orthorhombic Bi2O2S (bismuth oxysulfide) [Pnnm], pressurized to 4.5 GPa / HSE / volume 16.7 Å³/atom
trigonal K2BaMnV2O8 [P-3m1], biaxially strained by -2% in the (11-20) plane / r²SCAN / lattice constant a 5.631 Å / lattice constant c 7.210 Å / density 4.126 g/cm³ / mean distance to the nearest neighbour 1.926 Å / shortest distance from V to its first shell of neighbours 1.676 Å / longest distance from V to its first shell of neighbours 1.731 Å [lab value: unstrained K2BaMnV2O8 (P-3m1): a = 5.734, c = 7.386 Å (293 K, diffraction)]
La2MoO6 [I-42m] / HSE / calculated band gap 4.92 eV [lab value: band gap 3.65 eV (powder, absorption edge from reflection spectrum)]
cubic Ag3TlHfS4 [P-43m] / WC (remark: doubtful: it includes the strain energy of another functional's geometry) / formation energy -0.56 eV/atom